{"formula": "Si8CGe7", "sg": "C2", "case": "+0.75% biaxial strain in the (001) plane", "xc": "GFN1-xTB (tight binding)", "average volume per atom [A^3/atom]": 21}
{"formula": "orthorhombic GeN2Zn", "sg": "Pna21, orthorhombic", "xc": "DFT-PBE", "average volume per atom [A^3/atom]": 12, "experiment": "volume = 11.40 Å³/atom (diffraction)"}
{"formula": "Sn2TeS", "sg": "P4/mmm", "xc": "DFT-PBE", "average volume per atom [A^3/atom]": 29}
{"formula": "hexagonal diamond Si", "sg": "P63/mmc", "case": "+0.5% biaxial strain in the (10-10) plane", "xc": "PET-OMAD-S (machine-learned potential)", "average volume per atom [A^3/atom]": 20, "experiment": "unstrained Si (Fd-3m): volume = 20.02 Å³/atom (diffraction)"}
{"formula": "PtSe4Ta", "sg": "P2/m, monoclinic", "xc": "r2SCAN+rVV10", "average volume per atom [A^3/atom]": 23}
{"formula": "Na4O5Te", "sg": "P-1, triclinic", "case": "(001) in-plane biaxial strain of +1.2%", "xc": "MACE-MPA-0 (machine-learned potential)", "average volume per atom [A^3/atom]": 13, "experiment": "unstrained Na4O5Te (P-1): volume = 11.88 Å³/atom (diffraction)"}
{"formula": "GaO3Sc", "sg": "C2/m, monoclinic", "xc": "PET-OMat-S+D3(BJ) (machine-learned potential)", "average volume per atom [A^3/atom]": 12}
{"formula": "bcc Cu", "xc": "SevenNet-l3i5 (machine-learned potential)", "average volume per atom [A^3/atom]": 12, "experiment": "Cu (Fm-3m): volume = 11.49 Å³/atom (180 K, diffraction)"}
{"formula": "alpha-Sn", "xc": "MS2", "average volume per atom [A^3/atom]": 35, "experiment": "volume = 34.19 Å³/atom (diffraction)"}
{"formula": "Ag5F6Li", "sg": "P-3m1, trigonal", "xc": "PW91", "average volume per atom [A^3/atom]": 14}
{"formula": "CeHf3Si4", "sg": "Pm, monoclinic", "xc": "SevenNet-l3i5 (machine-learned potential)", "average volume per atom [A^3/atom]": 18}
{"formula": "MnP-type FeAs", "sg": "Pnma", "case": "+1.5% biaxial strain in the (100) plane", "xc": "SevenNet-l3i5 (machine-learned potential)", "average volume per atom [A^3/atom]": 14, "experiment": "unstrained FeAs (Pnma): volume = 13.81 Å³/atom (diffraction)"}
{"formula": "B2 PtTi", "case": "external pressure of 6 GPa", "xc": "MEAM (force field)", "average volume per atom [A^3/atom]": 16, "experiment": "PtTi (Pm-3m) at ambient pressure: volume = 16.26 Å³/atom (diffraction)"}
{"formula": "KLaZr2O6", "sg": "I-42m", "xc": "PET-MAD-S 1.6 (machine-learned potential)", "average volume per atom [A^3/atom]": 14}
{"formula": "S2Ti", "sg": "P-3m1, trigonal", "case": "(0001) in-plane biaxial strain of -3%", "xc": "r2SCAN+rVV10", "average volume per atom [A^3/atom]": 18, "experiment": "unstrained S2Ti (P-3m1): volume = 19.14 Å³/atom (diffraction)"}
{"formula": "Ge3Ni2Pt2Si", "sg": "Pm, monoclinic", "xc": "DFT-PBEsol", "average volume per atom [A^3/atom]": 14}